{"formula": "CN4Si2", "sg": "Aea2", "xc": "derived from r2SCAN and from AFQMC on cohesion (with the RPA's size correction)", "cohesive energy density (CED) by auxiliary-field QMC [eV/Å³]": 0.449}
{"formula": "Mo2S2Sb", "sg": "P21/m", "xc": "PBE", "crystal density [g/cc]": 6.48, "decomposition energy ΔE_d (compound minus competing phases) [meV/atom]": 2, "cohesive energy [eV per atom]": 4.83, "density of states at the Fermi level [per eV per atom]": 0.37}
{"formula": "Bi2HgTe3", "sg": "P-3m1", "xc": "r2SCAN+rVV10", "modulus of rigidity [GPa]": 18, "Young modulus [GPa]": 45}
{"formula": "LiLuTe2", "sg": "P-421m", "xc": "r2SCAN+rVV10", "mean atomic volume [Å3/atom]": 28.4}
{"formula": "BaKSb", "sg": "P-62m", "xc": "r2SCAN", "heat of formation [eV per atom]": -0.97}
{"formula": "CoF6FeHe2", "sg": "P4/mmm", "xc": "r2SCAN+U", "crystal density [g/cc]": 3.48, "decomposition energy ΔE_d (compound minus competing phases) [meV/atom]": 23}
{"formula": "Cu2BeI4", "sg": "I-4", "xc": "HSE06", "calculated min. direct gap [eV]": 3.78}
{"formula": "O5Sc2Tc", "sg": "C2/c", "xc": "r2SCAN", "mean atomic volume [Å3/atom]": 11.8}
{"formula": "3R-CuO2Y", "xc": "r2SCAN", "net magnetization [Bohr magnetons per atom]": 0.00}
{"formula": "Mn3O10P2", "sg": "P-1", "xc": "r2SCAN+U", "remark": "the magnetic order is undecided", "net magnetization [Bohr magnetons per atom]": 0.00}
{"formula": "Mn3Bi2", "sg": "Ibam", "xc": "r2SCAN with spin-orbit coupling, self-consistent", "MAE per unit volume K in r2SCAN with self-consistent spin-orbit coupling [MJ/m³]": 0.89, "magnetocrystalline anisotropy energy (MAE) per magnetic atom from self-consistent r²SCAN calculations [meV]": 0.214}
{"formula": "Al2BaO8Si2", "sg": "P-3", "xc": "r2SCAN", "mean atomic volume [Å3/atom]": 14.6, "experiment": "Al2BaO8Si2 (P21/c): volume 14.35 Å³/atom (diffraction)"}
{"formula": "fergusonite LuNbO4", "xc": "DD-r2SCANH with spin-orbit coupling", "bandgap difference (lowest direct − fundamental, DD-r2SCANH) [eV]": 0.11}
{"formula": "PbPoS3", "sg": "Pnma", "xc": "r2SCAN+rVV10", "heat of formation [eV per atom]": -0.34}
{"formula": "Cu2MnFeS4", "sg": "Pmn21", "xc": "r2SCAN", "heat of formation [eV per atom]": -0.59}
{"formula": "CaPb3", "sg": "Pm-3m", "xc": "r2SCAN", "heat of formation [eV per atom]": -0.40}
{"formula": "AuInSe2", "sg": "P-4m2", "xc": "r2SCAN+rVV10", "heat of formation [eV per atom]": -0.33}
{"formula": "NdMnCoSiC", "sg": "C2/m", "xc": "r2SCAN", "modulus of rigidity [GPa]": 88, "Young modulus [GPa]": 213}
{"formula": "Ar2F6LaMo", "sg": "Fm-3m", "xc": "r2SCAN+U", "crystal density [g/cc]": 4.09, "decomposition energy ΔE_d (compound minus competing phases) [meV/atom]": 78}
{"formula": "As2K2NaPr", "sg": "P-4m2", "xc": "HSE06", "remark": "4f levels left out", "calculated min. direct gap [eV]": 1.93}
{"formula": "Br3KV", "sg": "P63/mmc", "xc": "r2SCAN+rVV10", "site magnetic moment (max.) [Bohr magnetons]": 2.47, "μ_0M_s [T]": 0.00, "lowest energy among non-FM spin configurations, referenced to FM [meV per magnetic atom]": -133.6}
{"formula": "Bi4La2Mg3", "sg": "P-3m1", "xc": "HSE06", "calculated min. direct gap [eV]": 0.64}
{"formula": "CoCr2Mn2O8", "sg": "Imm2", "xc": "r2SCAN", "crystal density [g/cc]": 4.81, "decomposition energy ΔE_d (compound minus competing phases) [meV/atom]": 31, "cohesive energy [eV per atom]": 5.19}
{"formula": "IOF3", "sg": "Cm", "xc": "HSE06", "calculated min. direct gap [eV]": 4.75}